1. Hf2TaB6 (space group P6/mmm): r2SCAN meta-GGA K0 275 GPa
2. rhombohedral SnSb₃ (space group R3̄m, no. 166): r2SCAN+rVV10 K0 35 GPa
3. orthorhombic LaTaO₄: r2SCAN meta-GGA atomic volume 13.7 Å³/atom [lab value: volume 13.61 Å³/atom (diffraction)]
4. tetragonal RbAgSn (space group I4/mmm, no. 139): r2SCAN meta-GGA ρ 5.18 g/cm^3, E_hull (compound itself excluded from the hull) 62 meV/atom, cohesive energy Ec 2.48 eV per atom, density of states at the Fermi level 0.18 per eV per atom
5. tetragonal ZnBeSe₂ (space group I4̄2d, no. 122): r2SCAN meta-GGA atomic volume 19.8 Å³/atom
6. orthorhombic BaPd₂In₃ (space group Cmcm, no. 63): anisotropic Eliashberg theory in PBEsol critical temperature within the anisotropic Migdal–Eliashberg formalism 0.3 K
7. trigonal Mg₃As₂: r2SCANh ΔHf -0.79 eV per atom [lab value: Mg3As2 (phase not stated): formation enthalpy -440 kJ/mol, or -0.91 eV/atom (298 K, Knudsen effusion mass spectrometry)]
8. AlS (space group R3m): HSE06 hybrid DFT magnetic moment 0.00 μ_B/atom
9. monoclinic Sc₈RuAg₂ (space group C2/m, no. 12): r2SCAN meta-GGA magnetic moment 0.00 μ_B/atom
10. Ti3Zn (space group Pm-3m): r2SCAN, from the Fermi surface average Drude plasma frequency 2.49 eV
11. orthorhombic Na₄PbO₄ (space group Cmcm, no. 63), wavelength: 213, thickness: 1200, diameter: 40, bias: 3, gap: HSE06, bands: semilocal: HSE06, with r2SCAN's spin-orbit correction calculated band gap energy Eg of the photodiode material 2.90 eV
12. hexagonal W₂Mn₃Si (space group P6₃/mmc, no. 194): r2SCAN meta-GGA magnetic moment 0.00 μ_B/atom